Calculated properties

| Compound | Symmetry | Case | Theory | Remark | Result | experimental value |
|---|---|---|---|---|---|---|
| K1 Rb1 Te1 Zn1 | F4̄3m, No. 216 | - | DFT-r2SCAN | - | lowest optical phonon at the zone centre (negative if imaginary) 46.18 cm⁻¹ | - |
| Pt1 Si1 Ta1 | F4̄3m, No. 216 | - | MS-B86bl | - | calculated band gap 0.00 eV | - |
| post-perovskite Al₂O₃ | - | 6 GPa | HSE06+BSE | - | refractive index at 589 nm with excitons 1.842 | Al2O3 (corundum, R-3c) at ambient pressure: refractive index 1.765 (at 589.3 nm, average over directions) |
| monoclinic ZrO2 | P21/c | +2.25% shear strain between [100] and [010] | vdW-DF2 | - | energy relative to the unstrained cell 2.236 meV/atom; shear stress 2.336 GPa | - |
| Au1 In1 Pd2 Sn4 | P3̄m1, No. 164 | - | DFT-HSE06 | - | calculated band gap 0.00 eV | - |
| Al1 Cu2 Ti1 | P4/mmm, No. 123 | - | DFT-r2SCAN | - | lattice constant a 2.874 Å; lattice constant c 6.564 Å; density 6.186 g/cm³; mean distance to the nearest neighbour 2.570 Å | - |
| Sn2GeTeSe3 | P1 | P1 order with 46% unlike pairs | PET-OMat-S (machine-learned potential) | - | formation energy -0.26 eV/atom | - |
| NdZnIn3 | I4mm | - | mBEEF | doubtful: it includes the strain energy of another functional's geometry | formation energy -0.41 eV/atom | - |
| NbNiSi | Imma | - | SevenNet-0 (machine-learned potential) | - | lowest optical phonon at the zone centre (negative if imaginary) 86.60 cm⁻¹ | - |
| V3Cr3Ge2 | R32 | - | optB88-vdW | doubtful: it includes the strain energy of another functional's geometry | formation energy -0.23 eV/atom | - |
| Ag1 Co3 Nb1 Ni1 | Cm, No. 8 | ordering with Cm symmetry, 42% of pairs unlike | MACE-MPA-0 (machine-learned potential) | - | shear modulus (Hill average) 86.42 GPa; Young's modulus (Hill average) 226.7 GPa; highest zone-centre vibration of the computed cell 306.8 cm⁻¹; energy relative to the R3m order -1.765 meV/atom; Poisson's ratio (Hill average) 0.311; longitudinal speed of sound in a polycrystal 5.791 km/s | - |
| C₄H₁₆B₅NO₁₁ | P1, No. 1 | - | PBEsol+D3 | doubtful | hole mass (harmonic mean over directions) 8.683 m_e | - |
| Cu2 Si1 Y1 | Cmcm, No. 63 | - | PET-OMAD-S (machine-learned potential) | - | volume 15.8 Å³/atom | - |
| Co2 Ni1 Sc4 Zn1 | R3̄m, No. 166 | under uniaxial strain of +4.5% in the [11̄00] direction, other dimensions fixed | DFT-r2SCAN | - | density of states within about 0.2 eV of the Fermi level 0.689 states/eV per atom; uniaxial stress, positive in tension 7.026 GPa | - |
| Pb2 S1 Se1 | P4/nmm, No. 129 | - | LDA (VWN) | - | calculated smallest direct gap 0.211 eV | PbS0.5Se0.5 (alloy, Fm-3m): band gap 0.33 eV (300 K) |
| Ga2 Ni12 Si1 Ta1 | I4/mmm, No. 139 | - | MACE-MPA-0 (machine-learned potential) | without LO-TO splitting | highest zone-center phonon 276 cm-1 | - |
| La4 P2 S1 Sb1 | P2/m, No. 10 | - | DFT (LDA) | - | formation energy -1.69 eV/atom | - |
| O8 Pd4 Sr1 | R3̄m, No. 166 | at the lattice parameters of SrNi₄O₈ | DFT-r2SCAN | - | mean distance to the nearest neighbour 2.018 Å; mean distance from the Pd site to its 6 nearest neighbours 2.022 Å | - |
| Ac1 La1 Se1 Te3 Tl2 | C2/m, No. 12 | ordering with Cm symmetry, 42% of pairs unlike | B3LYP | doubtful: it includes the strain energy of another functional's geometry | energy relative to the Pm order -1.151 meV/atom | - |
| Ge1 Pd1 Ti1 | P6̄2m, No. 189 | +2.4% axial strain in the [0001] direction | DFT-r2SCAN | - | mean transverse strain -0.850 % | - |
| H5 In1 Na2 | P4/mmm, No. 123 | - | DFT-r2SCAN | doubtful: the cell is unstable against strain in DFT | elastic constant C11 40.32 GPa; elastic constant C12 0.68 GPa; elastic constant C13 8.49 GPa; elastic constant C33 79.34 GPa; elastic constant C44 -10.46 GPa | - |
| Co1 Sc3 Zn2 | P4/mmm, No. 123 | - | WC | - | magnetic moment 0.06 μB/atom | - |
| Ca2 Hg1 I2 O2 | C2/m, No. 12 | - | r²SCANh | - | calculated band gap 3.33 eV | - |
| Lu2 O12 Pb2 W2 Zn1 | R3̄, No. 148 | - | DFT-PBEsol | - | electron effective mass 1.43 m_e | - |